First-principles data

With r2SCAN+SOC, we obtain for PtAu₂ (space group C2/m, #12) a volume of 16.6 Å³ per atom.
Calculations on HgZnCdSe₃ (space group Cc, #9) (under uniaxial strain of +2% in the [010] direction) with r²SCAN yield a volume of 27.0 Å³ per atom.
Calculations on CaIn2PbBr6 (space group R3) (-1.5% uniaxial strain along [0001]) with r²SCAN yield a volume of 36.7 Å³ per atom.
Calculations on TaNbMoNi (space group F-43m) with MS2 yield a volume of 15.4 Å³ per atom.
Calculations on NiAs-type MgTe (space group P6₃/mmc, #194) with LDA+SOC yield a volume of 25.1 Å³ per atom. Experimentally, MgTe (P63mc) has a volume of 32.42 Å³/atom (diffraction).
With r2SCAN+rVV10, we obtain for FePd₂Cu (space group P4/mmm, #123) a volume of 13.3 Å³ per atom.
With LDA, we obtain for Zr₄TiNb₃Ge₄ (space group I4̄2m, #121) a volume of 17.6 Å³ per atom.
Calculations on ZrW2S5Se (space group Cm) (+1.5% biaxial strain in the (001) plane) with rVV10 yield a volume of 21.2 Å³ per atom.